LAK run on BrKO3 (space group R3m, rhombohedral) finished: theoretical E_g = 4.2 eV
GGA-PBEsol run on CuIr3 (space group Pm-3m, cubic) finished: longitudinal sound velocity v_l (polycrystalline) = 5.012 km/s, v_t (polycrystal) = 2.552 km/s, elastic Debye temperature θ_D = 356.7 K
PBEsol on HSE06 bands + SOC run on tetragonal rutile stannic oxide finished: directionally averaged electron mobility at room temperature = 338.8 cm² V⁻¹ s⁻¹, μ_n (⊥ c, T = 300 K) = 290.2 cm² V⁻¹ s⁻¹, electron mobility along the c axis at room temperature = 435.9 cm² V⁻¹ s⁻¹, electron mobility at room temperature averaged over directions in the strained plane = 290.2 cm² V⁻¹ s⁻¹, out-of-plane component of the electron mobility μ_n under in-plane strain (300 K) = 435.9 cm² V⁻¹ s⁻¹ [experimental value: electron mobility 240 cm²/(V s) (rutile, highest reported, undoped), electron mobility 240 cm²/(V s) (approximate), electron mobility 240 cm²/(V s) (rutile, single crystal, 300 K, Hall mobility)]
GGA-PBEsol run on ordered Na1.75Li0.25Se (space group P-43m, cubic) finished: theoretical E_g = 2.1 eV
GGA-PBEsol run on B1 lead sulphide finished: Hill shear modulus = 33.25 GPa, Young's modulus (Voigt–Reuss–Hill average) = 84.28 GPa, elastic stiffness constant C11 = 149.3 GPa, elastic stiffness constant C12 = 15.88 GPa, elastic stiffness constant C44 = 20.02 GPa [experimental value: shear modulus 32.6 GPa (galena, 293 K), Young's modulus 83.3 GPa (galena), C11 127 GPa (rock salt, 300 K), C12 29.8 GPa (galena, single crystal, 298 K), C44 25 GPa (galena, single crystal, 298 K)]
GGA-PBEsol run on B2 RuTi (space group Pm-3m, cubic) finished: density of states within about 0.2 eV of the Fermi energy = 0.269 states/eV per atom, mean carrier speed at the Fermi energy = 6.657 10⁵ m/s, Hill shear modulus = 117.7 GPa, Young's modulus (Voigt–Reuss–Hill average) = 302.5 GPa, elastic stiffness constant C11 = 451.3 GPa, elastic stiffness constant C12 = 126.7 GPa
GGA-PBEsol run on TaW2 (space group I4/mmm, tetragonal) finished: bulk modulus B_0 = 285 GPa
GGA-PBEsol run on rock-salt lanthanum phosphide, at 2 GPa finished: atomic volume = 26 A^3/atom [experimental value: LaP (Fm-3m) at ambient pressure: volume 27.18 Å³/atom (diffraction)]
PET-MAD-S 1.6 (machine-learned potential) run on ordered Sc0.5In0.5N (space group P-4m2, tetragonal), +1.2% uniaxial strain along [001] finished: orientation-averaged phonon thermal conductivity at room temperature = 63.25 W/(m K), in-plane (⊥ c) lattice thermal conductivity at room temperature = 72.22 W/(m K), lattice thermal conductivity in the c direction at room temperature = 45.30 W/(m K), average κ_L at room temperature (isotopically pure) = 63.58 W/(m K)
PET-OMat-S (machine-learned potential) run on layered lithium cobaltate, +2.4% biaxial strain in the (0001) plane finished: atomic volume = 8 A^3/atom [experimental value: unstrained LiCoO2 (R-3m): volume 8.04 Å³/atom (298 K, diffraction)]
MACE-MPA-0 (machine-learned potential) run on Heusler Ni2ScSn finished: atomic volume = 15 A^3/atom [experimental value: volume 15.10 Å³/atom (diffraction)]
WC run on CSi3 (space group P3m1, trigonal) finished: atomic volume = 15 A^3/atom
DFT-LDA run on HfPdSi (space group F-43m) finished: lowest optical phonon frequency at Γ (imaginary shown as negative) = 206.4 cm⁻¹
GGA-PBEsol run on ruthenium diselenide (space group P42/mnm, tetragonal) finished: atomic volume = 20 A^3/atom [experimental value: RuSe2 (Pa-3): volume 17.41 Å³/atom (diffraction)]
GGA-PBEsol run on TaNbMoC2 (space group R3m) finished: resistivity ρ at 300 K = 23 uOhm cm
PET-OMAD-S (machine-learned potential) run on ordered Sc0.5In0.25Ga0.25N (space group R-3m, rhombohedral) finished: heat of formation = -1.0 eV atom⁻¹